When Pd_{Li} in CsLi₂BiBr₆ (space group R3̄) (site fraction 1/6) is calculated with DFT (PBEsol), the net spin moment of the cell is 1 μB and the largest spin moment on one atom is 0.612 μB. When Cd_{Mg} (10-fold site) in Mg₅YPt (space group Cmcm) (site fraction 1/30) is calculated with HSE06 hybrid DFT, the density of states within about 0.4 eV of the Fermi level is 0.403 states/eV per atom. When Au substituting for Pd in LaRhPdGa2 (space group I-4m2) (1 in 5) is calculated with DFT (PBEsol), the substitution energy is 0.6 eV. We ran WC on the (101) Cs₂TeI₄ surface (space group I4/mmm) (19.3 Å thick film) and found that its electron affinity is 3.3 eV. We ran r2SCAN+SOC on the (110) Ba₂SrMg surface (space group P4/mmm) (9.2 Å thick film) and found that its computed band gap is 0.0 eV. When Ga_{Cd} (3-fold site) in Cd₃Tl₂Sb₃ (space group P1̄) (site fraction 1/12) is calculated with PET-OMat-S (machine-learned potential), the substitution energy is 0.2 eV. When Hg2Zn3Se3Te2 (space group Cm) is calculated with Stillinger-Weber (force field), the shear modulus (Hill average) is 24.11 GPa, the Young's modulus (Hill average) is 63.98 GPa, the Poisson's ratio (Hill average) is 0.327, the longitudinal speed of sound in a polycrystal is 3.736 km/s, the transverse speed of sound in a polycrystal is 1.895 km/s and the elastic Debye temperature is 210.9 K. When a slab cut parallel to the (001) plane of Sc₅Bi₄Se (thickness ≈ 15 Å, indices referred to the ordered cell, As substituted for the outermost Bi) is calculated with r2SCAN meta-GGA, the work function is 3.6 eV. We ran DFT (PBEsol) on Au_{Cu} in W₂CoPt₄Cu (space group Pmmm) (site fraction 1/4) and found that its density of states within about 0.4 eV of the Fermi level is 1.197 states/eV per atom, its net spin moment of the cell is 0.002 μB and its largest spin moment on one atom is 1.357 μB. When the (010) Ba₃MoO₆ surface (space group C2/m) (12.1 Å thick film) is calculated with HISS (remark: doubtful: the cells may differ in a second way, such as a distortion that only some of them made, so their differences needn't come from the stated change), the ionization potential is 6.0 eV. We ran r2SCAN meta-GGA on ordered In₀.₁₂₅Al₀.₈₇₅N (space group Cm) and found that its lattice constant a is 10.18 Å, its lattice constant b is 6.314 Å and its lattice constant c is 7.466 Å. We ran DFT-LDA on neutral V_{Ge} (site 1 of 3) in ordered Si₀.₅Ge₀.₅ (space group P6̄m2) (supercell of 36 atoms) (remark: doubtful) and found that its net spin moment of the cell is 0.004 μB. When Zr₂Ti₂C₃N (space group R3̄m) is calculated with vdW-DF3-opt1, the density of states within about 0.2 eV of the Fermi level is 0.245 states/eV per atom. When the (100) BaI₄ surface (space group P1̄) (17.2 Å thick film) is calculated with DFT (PBEsol), the computed band gap is 1.6 eV. We ran HSE12 on W₃VS₄Se₄ (space group P3m1) and found that its largest spin moment on one atom is 1.195 μB. We ran HSE06 hybrid DFT on the (110) CaSnO₃ surface (space group Cmcm) (9.0 Å thick film) and found that its ionization potential is 6.7 eV. Experiment gives CaSnO3 (Pnma) an ionisation energy of 8.305 eV (film, 12 nm, in situ UPS). We ran vdW-DF3-opt1 on neutral Alᵢ in SrPtCuAl₅ (space group Imm2) (supercell of 32 atoms) and found that its density of states within about 0.4 eV of the Fermi level is 0.302 states/eV per atom. We ran MACE-MPA-0 (machine-learned potential) on Co2PdNi2 (space group I4/mmm) and found that its elastic constant C44 is 131.0 GPa, its Poisson's ratio (Hill average) is 0.289, its longitudinal speed of sound in a polycrystal is 5.883 km/s, its transverse speed of sound in a polycrystal is 3.203 km/s and its elastic Debye temperature is 465.5 K. We ran r2SCAN meta-GGA on the (10-10) surface of Sc6IrSb2 (space group P-62m) (13.2 Å film) and found that its computed band gap is 0.0 eV. When zinc-blende MgTe is calculated with HSE06 hybrid DFT, the computed widest gap near the Fermi level is 3.272 eV and the computed gap between filled and empty levels is 3.272 eV. Experiment gives it a band gap of 3.5 eV (quoted in the Experimental column of Table 1). When B_{Si} in modified spinel Zn₂SiO₄ (site fraction 1/4) is calculated with r2SCAN+D3(BJ) (remark: doubtful: the moment doesn't fit the electron count, so bands are partly filled on this k-mesh), the computed widest gap near the Fermi level is 3.351 eV and the computed gap between filled and empty levels is 0.000 eV. As measured, undoped Zn2SiO4 (willemite, R-3) has a band gap of 5.4 eV. We ran HSE06 hybrid DFT on the (0001) Y₂Pt₆Si surface (space group R3̄m) (11.5 Å thick film) and found that its density of states within about 0.2 eV of the Fermi level is 0.320 states/eV per atom. When In4FeRu3Ga4 (space group Imm2) is calculated with PBEsol+DMFT, the computed band gap is 0.0 eV. We ran MS-PBEl on Pt_{Fe} in Ta₄FeP (space group P4/mcc) (site fraction 1/4) (remark: doubtful: it includes the strain energy of another functional's geometry) and found that its substitution energy is -0.9 eV. When Hf_{In} (site 3 of 7) in In₇AlP₂Sb₆ (space group Pm) (site fraction 1/14) is calculated with AM05 (remark: doubtful: it includes the strain energy of another functional's geometry), the substitution energy is 0.9 eV. We ran TASK on Bi substituting for Sn (site 5 of 5) in CdSn7O8 (space group Amm2) (7.14% Bi) and found that its computed gap between filled and empty levels is 0.000 eV. When Pb₄SnGeBr₁₂ (space group C2/m) is calculated with r2SCAN-L (remark: doubtful: it includes the strain energy of another functional's geometry), the formation energy is -1.0 eV per atom. When Fr₂KYBr₆ (space group Fm3̄m) is calculated with SG4 (remark: doubtful), the hole mass (harmonic mean over directions) is 1.946 m_e. When Na₂ThF₆ (space group P321) is calculated with r2SCAN meta-GGA, the volume is 13 Å³ per atom. We ran HSE06 hybrid DFT on Cl_{Se} in Cd₃S₂Se (space group Fdd2) (site fraction 1/4) (remark: doubtful: it includes the strain energy of another functional's geometry) and found that its substitution energy is 0.8 eV. We ran TM on CaYO₂Cl (space group C2/m) and found that its mean electron effective mass is 0.45 electron masses. When Sr5Nb3VO15 (space group P3m1) is calculated with DFT (PBEsol) (remark: doubtful), the mean electron effective mass is 2.61 electron masses.